Simulation summary

Q: What does DFT (PBEsol) give for Ta2TiVC4 (P2/m) (+2% biaxial strain in the (010) plane)?
A: The cell length a is 5.396 angstrom, the b lattice parameter is 3.044 angstrom, the c is 5.439 angstrom, the theoretical density is 10.04 g/cm^3, the average nearest-neighbor distance is 2.168 angstrom and the shortest Ta nearest-neighbour distance is 2.197 angstrom.

Q: What does DFT (PBE) give for Au6CdZrSe6 (R3)?
A: The calculated direct band gap is 0.675 eV.

Q: What does DFT (PBE) give for Cd2GaInO5 (P6_3/mmc, hexagonal) (under biaxial strain of +1.6% in the (10-10) plane, other dimensions fixed)?
A: The E(ε) − E(0) is 5.709 meV/atom and the ⟨σ∥⟩ (tension positive) is 4.191 GPa.

Task: estimate the DFT (PBE) result for CaMoO6Sr2 (Fm-3m, cubic) (pressure: 2 GPa).
Answer: CBM effective mass 0.82 m₀

Q: What does r2SCAN meta-GGA give for ordered Mo0.5W0.5S2 (P-6m2, hexagonal) (remark: doubtful: it includes the strain energy of another functional's geometry)?
A: The formation energy from the elements is -0.97 eV per atom.

Q: What does r2SCAN meta-GGA give for ordered GaP0.5As0.5 (Cm, monoclinic)?
A: The average volume per atom is 21.4 A^3/atom.

Q: What does PBE+D3(BJ) give for InScSe2Te (R3m, rhombohedral)?
A: The formation energy from the elements is -0.94 eV per atom.

Q: What does HSE06 hybrid DFT give for Al2O6SrTi (I-42m, tetragonal)?
A: The calculated Eg is 2.83 eV.

Task: estimate the DFT (PBEsol) result for In3Ru (P4_2/mnm, tetragonal) (ε_[001] = -1.5%, uniaxial).
Answer: calculated Eg 0.15 eV

Q: What does WC give for Cd3Cu2P10 (R3m, rhombohedral) (uniaxially strained by +1% along [1-100], zero transverse strain)?
A: The hole effective mass (harmonic mean over directions) is 0.308 m₀.

Task: estimate the DFT (PBE) result for O2Ti (P3_121, trigonal).
Answer: calculated Eg 3.48 eV
As measured, O2Ti (anatase, I41/amd) has a band gap of 3.23 eV.

Q: What does DFT (PBE) give for chalcopyrite CuGaSe2 ((001) in-plane biaxial strain of -0.8%)?
A: The calculated direct band gap is 0.260 eV.
In experiments on unstrained CuGaSe2 (chalcopyrite, I-42d), the band gap is 1.68 eV.

Q: What does MS2 give for AgCuIn (I4mm, tetragonal)?
A: The density of states within about 0.2 eV of the Fermi energy is 0.237 states/eV per atom and the mean carrier speed at the Fermi energy is 12.11 10⁵ m/s.

Task: estimate the r2SCAN meta-GGA result for ordered ScIn0.5Al0.5O3 (R3, rhombohedral) ((0001) in-plane biaxial strain of -1%).
Answer: cell length a 5.206 angstrom, c 13.98 angstrom, theoretical density 4.973 g/cm^3, average nearest-neighbor distance 1.972 angstrom, shortest Sc nearest-neighbour distance 2.034 angstrom and maximum distance from Sc to its first-shell neighbors 2.201 angstrom

Task: estimate the DFT-LDA result for body-centered cubic W.
Answer: average volume per atom 15.5 A^3/atom
In the lab, it shows a volume of 15.85 Å³/atom (diffraction).

Q: What does PET-MAD-S 1.6 (machine-learned potential) give for ordered In0.375Ga0.25Al0.375P (Cm, monoclinic) ((001) in-plane biaxial strain of -0.75%)?
A: The average volume per atom is 22.1 A^3/atom.

Q: What does GW (G0W0 from PBE) give for PbTe (P63/mmc) (remark: doubtful: the step to a band edge, which was taken from another method's bands, may not hold here)?
A: The calculated Eg is 0.34 eV.
In the lab, PbTe (rock salt, Fm-3m) shows a band gap of 0.31 eV (300 K).

Task: estimate the DFT (PBEsol) result for NaCl-type InSe.
Answer: cell length a 5.803 angstrom, theoretical density 6.588 g/cm^3 and average nearest-neighbor distance 2.901 angstrom
In the lab, InSe (phase not stated) shows a density of 5560 kg/m³.

Task: estimate the DFT (PBE) result for a sheet of FeI2.
Answer: work function 4.88 eV

Task: estimate the PET-OMat-S (machine-learned potential) result for FeCo3Pt2 (P3m1).
Answer: formation energy from the elements 0.02 eV per atom

Q: What does DFT (PBE) give for Zn2SSe (R3m) (at 3 GPa)?
A: The hole effective mass (harmonic mean over directions) is 0.308 m₀.

Task: estimate the DFT (PBE) result for Mn2O8SSe (Amm2, orthorhombic) (spins antiparallel between neighbouring (100) planes).
Answer: average volume per atom 13.1 A^3/atom

Task: estimate the EAM (force field) result for Fe3Co2Ni2 (Cm) (+3% biaxial strain in the (010) plane).
Answer: E(ε) − E(0) 17.47 meV/atom and ⟨σ∥⟩ (tension positive) 7.688 GPa

Q: What does r2SCAN meta-GGA give for ordered W0.25Mo0.75C (Pmm2, orthorhombic)?
A: The formation energy from the elements is -0.21 eV per atom.